Calculated properties

According to r2SCAN+SOC, the Y$_2$TeS (11$\bar{2}$0) surface (P6$_3$/mmc, hexagonal) (film 4.0 angstroms in thickness) has a vacuum work function of 3.54 eV.
At the r2SCAN+rVV10 level, a $\mathrm{C_{Se}}$ center in 2H-WSe$_2$ (1/16 substitution) (remark: doubtful: it includes the strain energy of another functional's geometry) shows a substitution energy E$_{sub}$ of 3.10 eV.
According to HSE06, the SrScPt$_2$Ga$_2$ (10$\bar{1}$0) surface (P$\bar{3}$m1, trigonal) (film 11.4 angstroms in thickness) (remark: doubtful: it includes the strain energy of another functional's geometry) has a surface energy γ of 1.43 J/m².
According to OFR2, a $\mathrm{C_{O}}$ center (site 3 of 4) in La$_4$Al$_3$O$_{10}$ (I4/mmm, tetragonal) (x_C = 5%) has a DOS within ~0.4 eV of E$_F$ of 0.027 states/eV per atom.
According to vdW-DF-C09, the Hf$_3$ZnO (110) surface (Cmcm, orthorhombic) (film 9.6 angstroms in thickness) has a vacuum work function of 3.09 eV.
According to PBEsol, the CdZrF$_6$ (001) surface (Fm$\bar{3}$m, cubic) (film 8.4 angstroms in thickness) has an electron affinity of 4.30 eV.
At the GAM level, the Fe$_3$Pt$_2$Ni (100) surface (C2/m, monoclinic) (film 6.4 angstroms in thickness) shows a DOS within ~0.2 eV of E$_F$ of 0.834 states/eV per atom, a spin polarization around the Fermi energy of -63.23 % and a maximum spin magnetic moment on a single atom of 3.057 μB.
According to PBEsol, a $\mathrm{Ir_{Co}}$ center (site 1 of 8) in NbVCo$_2$Ge$_2$ (Pm, monoclinic) (1/16 substitution) has a substitution energy E$_{sub}$ of 0.37 eV.
According to SevenNet-l3i5 (machine-learned potential), the (010) surface of Ti3Mo5 (C2/m) (6.7 Å film) has a surface energy γ of 2.12 J/m².
According to r2SCAN, Pt$_3$SeTe$_5$ (P31m, trigonal) has a formation energy from the elements of -0.43 eV atom⁻¹.
According to r2SCAN+SOC, a $\mathrm{Ca_{Sc}}$ center (9-fold site) in Sc$_4$N$_2$Te$_3$ (Pnma, orthorhombic) (1/16 substitution) (remark: doubtful: it includes the strain energy of another functional's geometry) has a substitution energy E$_{sub}$ of 1.29 eV.
According to r2SCAN, Lu substituting for La (12-fold site) in La5Ag2Sn (I4/mcm) (1 in 20) has a lattice parameter along the a axis of 8.528 Å, a c lattice constant of 13.66 Å, a mean dopant–neighbour distance over the 12 closest atoms of 3.530 Å and a volume change per atom of -0.871 %.
At the PET-MAD-S 1.6 (machine-learned potential) level, MgPt3 (Pm-3m) shows a formation energy from the elements of -0.62 eV atom⁻¹. When it is measured, the formation enthalpy is -178 kJ/mol (at 298 K, by solution calorimetry).
According to r2SCAN+rVV10, the MgVCo$_2$ (110) surface (P4/mmm, tetragonal) (film 6.1 angstroms in thickness) (remark: doubtful) has a DOS within ~0.2 eV of E$_F$ of 0.811 states/eV per atom, a spin polarization around the Fermi energy of -43.23 % and a maximum spin magnetic moment on a single atom of 1.468 μB.
According to r2SCAN+rVV10+SOC, a two-dimensional (2D) nanosheet of Zr$_2$TaSe$_6$ (R$\bar{3}$, rhombohedral) (1L) has a formation energy from the elements of -1.24 eV atom⁻¹.
According to r2SCAN, the Ti$_8$Al (001) surface (I4/mmm, tetragonal) (film 7.9 angstroms in thickness) has a DOS within ~0.2 eV of E$_F$ of 1.339 states/eV per atom.
According to PBEsol, Y$_3$AsS$_2$ (Immm, orthorhombic) (remark: without LO-TO splitting) has a highest Γ-point phonon frequency of 282 1/cm.
According to BEEF-vdW, a neutral $\mathrm{Pd_{Ta}}$ center in Ta$_2$Pd$_9$Zn (P4/mmm, tetragonal) (24-atom supercell) has a DOS within ~0.4 eV of E$_F$ of 0.627 states/eV per atom.
According to AM05, the (100) surface of PbSn4S5 (I4) (4.6 Å film) has an electron affinity of 3.87 eV.
At the r2SCAN level, Rb$_2$Co$_2$NiS$_4$ (Fmmm, orthorhombic) shows a magnetization M of 0.22 μB/atom.
According to r2SCAN+D3(BJ), a neutral S-on-Pt antisite (site 2 of 3) in SnPt3S4Se4 (P3m1) (48-atom cell) has an average outward displacement of the defect's nearest neighbors of 0.068 Å and a largest displacement magnitude among host-lattice atoms of 0.085 Å.
At the PBEsol level, a neutral Ge vacancy in Sr2ZnGeN (P-1) (30-atom cell) shows a DOS within ~0.4 eV of E$_F$ of 0.250 states/eV per atom.
At the PBEsol level, Y2GaTe (Cmcm) (remark: without LO-TO splitting) shows a highest Γ-point phonon frequency of 187 1/cm.
At the HSE06 level, Zr2Pt2SnSi (R3m) shows a modulus of rigidity (Hill average) of 73.95 GPa, a Young's modulus E in the Hill approximation of 192.0 GPa, an elastic tensor component C$_{11}$ of 262.2 GPa, an elastic tensor component C$_{12}$ of 110.3 GPa, an elastic tensor component C$_{13}$ of 101.7 GPa and an elastic tensor component C$_{33}$ of 273.8 GPa.
According to vdW-DF-cx, C substituting for N (site 1 of 2) in CaSiN2 (Pna21) (1 in 16) (remark: doubtful: it includes the strain energy of another functional's geometry) has a substitution energy E$_{sub}$ of 4.30 eV.
According to r2SCAN+D3(BJ), the CaZn$_2$Al$_2$ (110) surface (P4/nmm, tetragonal) (film 6.2 angstroms in thickness) has a vacuum work function of 3.81 eV.
At the HLE17 level, the In$_2$PAs (010) surface (Pmc2$_1$, orthorhombic) (film 7.3 angstroms in thickness) shows an electron affinity of 4.81 eV.
At the r2SCAN level, the RhAuCuZn (110) surface (F$\bar{4}$3m, cubic) (film 8.5 angstroms in thickness) shows a DOS within ~0.2 eV of E$_F$ of 0.336 states/eV per atom.
At the r2SCAN level, SrRuFeO$_6$ (P312, trigonal) shows a lattice parameter along the a axis of 5.011 Å, a c lattice constant of 5.424 Å, a crystallographic density D$_x$ of 4.794 g/cm³, an average nearest-neighbour interatomic distance of 1.934 Å and a shortest interatomic distance of 1.851 Å.
According to BLYP, Hf substituting for W in WMn4Ru (F-43m) (1 in 4) (remark: doubtful: it includes the strain energy of another functional's geometry) has a substitution energy E$_{sub}$ of -0.62 eV.
According to LDA, a $\mathrm{Pd_{Ni}}$ center (next to 8 Cu and 2 Ni) in YNi$_3$Cu$_9$ (P$\bar{1}$, triclinic) (1/6 substitution) has a DOS within ~0.4 eV of E$_F$ of 0.498 states/eV per atom.
At the MS-B86bl level, a neutral $\mathrm{V_{N}}$ center (site 1 of 3) in AlB$_3$N$_3$As (Pm, monoclinic) (32-atom supercell) shows a DOS within ~0.4 eV of E$_F$ of 0.117 states/eV per atom.